Computed values

[PBEsol+D3] ε-indium monoselenide (No. 187): calculated widest gap near the Fermi level = 0.335 eV, calculated gap between filled and empty levels = 0.335 eV; vs expt.: band gap = 1.31 eV (4 K, near-band-edge photoluminescence peak)
[PBEsol] Ba3SrCa2Pd3Ag3 (No. 5): formation energy = -0.39 eV per atom
[r2SCAN] Zr2S (No. 164), substitutional selenium impurity at the sulfur site (Se_S), 1 of 9 replaced: substitution energy = 1.02 eV
[r2SCAN] Ti5Ru4Ga (No. 123), neutral ruthenium-on-gallium antisite (Ru_Ga), simulation box of 40 atoms: density of states within about 0.4 eV of the Fermi level = 0.431 states/eV per atom